DFT results

thallium neodymium telluride (TlNd₄Te₃) (I4/mmm, no. 139) / r2SCAN+rVV10 / elongation of the Wulff shape 1.05 / Wulff shape flatness 1 / surface energy weighted by Wulff facet area fractions 0.69 J m⁻² / formation energy E_f of 5 nm NPs -1.258 eV per atom / Wulff crystal sphericity 0.82
AgNiPd2O6 (Cmmm), (021) surface / DFT (r2SCAN) / electron work function 5.86 eV
Ti₂PdCu₂ intermetallic (Immm, no. 71), spin polarisation off / DFT (r2SCAN) / heat of formation -0.25 eV per atom
uranium cobalt germanide (U₂CoGe₂) (C2/m, no. 12) / DFT (r2SCAN) / bulk modulus B 98 GPa
magnesium tin nitride (MgSnN₂) (Pna2₁, no. 33), (001) face / DFT (r2SCAN) (remark: may be polar) / surface energy per unit area 1.63 J m⁻²
barium arsenate (Ba₃(AsO₄)₂) (R3̄m, no. 166), (0001) face / DFT (r2SCAN) / E_vac − E_VBM 4.88 eV
strontium lead sulfide (SrPb₃S₄) (Pm3̄m, no. 221) / r2SCAN+rVV10 / magnetic moment per atom 0.00 μB per atom
ZrTi intermetallic (Pmma, no. 51), (100) face / DFT (r2SCAN) / surface energy per unit area 1.91 J m⁻²
NaCuTiS3 (Pnma) / DFT (r2SCAN) / magnetic moment per atom 0.00 μB per atom
La₈CaSrSi₆O₂₆ (P3, no. 143) / DFT (r2SCAN) / shear modulus 55 GPa / Young's modulus 144 GPa
ZnBeGe2N4 (I-4), interstitial H / DFT (r2SCAN) / relaxation volume of one H interstitial 10.4 Å³ / total magnetic moment of the cell with one extra H atom relative to the pristine cell 0.00 μ_B
LaRu4B4 (P42/n), (110) surface / DFT (r2SCAN) / r2SCAN energy change on adsorption of H₂O without dissociation -1.16 eV
Mg32Nb15AsO72 (P3) / hybrid DFT (HSE06) / calculated E_gap with SO coupling 5.26 eV
Zr₂GeAsTe₂ (P4̄m2, no. 115) / r2SCAN+rVV10 / bulk modulus B 49 GPa
lutetium copper oxide (Lu₂Cu₂O₅) (Pna2₁, no. 33) / hybrid DFT (HSE06) / mean atomic volume 12.6 Å³ per atom [experimental value: volume = 12.50 Å³/atom (diffraction)]
Cu2MnSnTe4 (I-42m) / r2SCAN+rVV10 / magnetic moment per atom 0.00 μB per atom
ZnNdAsO (P4/nmm, no. 129) / hybrid DFT (HSE06) (remark: 4f levels left out) / calculated smallest valence-to-conduction band separation at the same k-point 1.61 eV / calculated E_gap with SO coupling 1.50 eV [experimental value: optical gap = 1.9 eV (roughly, at an unstated temperature, by optical measurement)]
OsSbSe (P2₁/c, no. 14) / DFT (r2SCAN) / mean atomic volume 20.2 Å³ per atom
Ta3W2 (I4/mmm), (107) surface / DFT (r2SCAN) / electron work function 4.49 eV
MnCo₅Ga₆ intermetallic (Immm, no. 71), (100) face / DFT (r2SCAN) / surface energy per unit area 1.36 J m⁻²
cobalt thorium telluride (CoTh₃Te₂) (C2/m, no. 12), (101̄) face, spin polarisation off / DFT (r2SCAN) / electron work function 3.16 eV
CdHgSeS (011̄8) surface (R3m, no. 160) / r2SCAN+rVV10 / surface energy per unit area 0.41 J m⁻²
γ-gallium selenide (112̄0) surface (R3m, no. 160) / r2SCAN+rVV10 / surface energy per unit area 0.84 J m⁻²
lanthanum aluminum oxide (La₄Al₂O₉) (P2₁/c, no. 14), (011) face / DFT (r2SCAN) / surface energy per unit area 1.12 J m⁻²